Calculated properties

compound; symmetry; case; experiment; functional; RPBE band gap [eV]
LaFe2Ge2; I4/mmm, #139; compare: mixture; band gap 0 eV (a metal, no gap); RPBE; 0.00
Sr15LaBiCr15O64; P-4, #81; compare: mixture; -; RPBE; 1.91
Ca18Mg5PtO24; P-1; compare: mixture; -; RPBE; 1.68
Nb10ZnAl4; P4_2/mnm, #136; compare: mixture; -; RPBE; 0.00
Sc9V6C14; C2/m, #12; compare: mixture; -; RPBE; 0.00